## AuBr, 2D sheet, in-plane strain: -1%, biaxial
GGA-PBE results
conduction band minimum below the vacuum level: 3.35 eV

## SnPtTe4 in P2/m, +2.4% uniaxial strain along [010]
GGA-PBEsol results
cell parameter a: 5.333 Å
unit-cell edge length b: 4.229 Å
cell parameter along the c axis: 7.219 Å
volumetric mass density: 8.406 g cm⁻³
average nearest-neighbour interatomic distance: 2.765 Å
shortest Te nearest-neighbour distance: 2.714 Å

## GaBiO3 in R-3c
GGA-PBE results
ΔH_f: -1.41 eV atom⁻¹

## ordered W0.75Mo0.25S2 in Imm2
rev-vdW-DF2 results
reciprocal of the direction-averaged inverse hole effective mass: 0.657 m_0

## HfSiO4 in Cmmm
SevenNet-l3i5+D3(BJ) (machine-learned potential) results
atomic volume: 10.2 A^3/atom
measured: HfSiO4 (I41/amd): volume 10.73 Å³/atom (diffraction)

## Ga4P2AsSb in Cm
GFN1-xTB (tight binding) results
remark: without LO-TO splitting
highest-frequency Γ mode without LO–TO splitting: 315 cm-1

## ordered AlP0.5As0.5 in R3m, -1% biaxial strain parallel to (0001)
GGA-PBEsol results
atomic volume: 21.3 A^3/atom

## Sc3Y2AlN6 in C2/m
PET-MAD-S 1.6 (machine-learned potential) results
lowest zone-centre optic mode frequency (negative when imaginary): -125.8 cm-1

## In2BAlN4 in Cm
vdW-DF2 results
remark: doubtful: it includes the strain energy of another functional's geometry
ΔH_f: -0.37 eV atom⁻¹

## Ga2B2N3As in Pmm2, at 6 GPa
LDA results
atomic volume: 11.9 A^3/atom

## Fe2Ni in P-3m1, -1% biaxial strain in the (0001) plane
GGA-PBE results
cell parameter a: 2.496 Å
cell parameter along the c axis: 6.306 Å
volumetric mass density: 8.314 g cm⁻³
average nearest-neighbour interatomic distance: 2.496 Å
shortest Ni nearest-neighbour distance: 2.496 Å
longest Ni bond length in the first coordination shell: 2.522 Å

## ordered Al1.5Ga0.5O3 in R3
HSE06@PBE results
calculated E_g^dir: 6.384 eV
measured: Al1.5Ga0.5O3 (alloy, R-3c): band gap 7.88 eV (film, XPS energy-loss onset)